When ordered Ge₀.₅Si₀.₅O₂ (No. 113) (+1% biaxial strain in the (001) plane) is calculated with HSE06@PBE, the calculated band gap is 4.84 eV.

We ran GW (G0W0@PBE) on tin(II) sulfide (No. 62) (+2% uniaxial strain along [001], other dimensions held) and found that its calculated band gap is 0.92 eV. When unstrained SnS (Pnma) is measured, the band gap is 1.06 eV (single crystal, XPS and inverse photoemission).